Mg₄Mn₂As₂Te₃ in I-4m2 / HSE06 / calculated lowest direct bandgap 1.91 eV
lambda-MnO₂ / BEEF-vdW / calculated lowest direct bandgap 1.74 eV; vs measured: MnO2 (P42/mnm): band gap 0.26 eV (powder)
ordered Mg₀.₇₅Zn₀.₂₅Se in P-43m / HSE06 / calculated lowest direct bandgap 3.25 eV
Rb₂Tl₇Br₉ in Amm2 / r2SCAN / calculated lowest direct bandgap 2.61 eV
GaTeI7 in Cm / HSE06 / calculated lowest direct bandgap 1.71 eV
LiLa(CO3)2 in C2/c / HSE06 / calculated lowest direct bandgap 7.03 eV
Bi2O3 in Pnma / HSE06 / calculated lowest direct bandgap 2.80 eV; vs measured: Bi2O3 (β, tetragonal, P-421c): band gap 2.58 eV
NbSBr in I-4m2 / HSE06 / calculated lowest direct bandgap 0.73 eV
BaHgGe₂Se₆ in P1 / HSE06 / calculated lowest direct bandgap 2.40 eV
Al(CO₃)F in P-6 / r2SCAN / calculated lowest direct bandgap 7.03 eV
ordered Cs₁.₅Rb₀.₅O in R-3m / HSE06 / calculated lowest direct bandgap 1.67 eV
Cs₂AgAuBr₆ in I4/mmm / HSE06 / calculated lowest direct bandgap 0.96 eV
NaSrLaBr₆ in P3 / HSE06 / calculated lowest direct bandgap 5.12 eV
Na₄SI₂ in I4/mmm / HSEsol / calculated lowest direct bandgap 3.75 eV / ρ 2.83 g/cm3
ordered K₀.₅Na₁.₅P₃ in Fmm2 / HSE06 / calculated lowest direct bandgap 1.05 eV
NaY(CO3)2 in P63/m / HSE06 / calculated lowest direct bandgap 6.43 eV
Cs3PdH5 in P4/mbm / HSE06 / calculated lowest direct bandgap 3.52 eV
NaCuS in P4/nmm / HSE06 / calculated lowest direct bandgap 1.69 eV
La₂NiO₃F₂ in Cccm / r2SCAN+U / calculated lowest direct bandgap 3.34 eV
KRa₂IO₆ in C2/m / r2SCAN / calculated lowest direct bandgap 3.62 eV
ordered Mg₀.₅Cd₁.₅B₂O₅ in P1 / r2SCANh / calculated lowest direct bandgap 4.20 eV / ρ 4.89 g/cm3
BaCaTiO₄ in I-4 / HSE06 / calculated lowest direct bandgap 5.95 eV
CaC2-III in C2/m / HSE06 / calculated lowest direct bandgap 4.14 eV
Rb₃₄Sr₇S₂₄ in P1 / HSE06 / calculated lowest direct bandgap 3.03 eV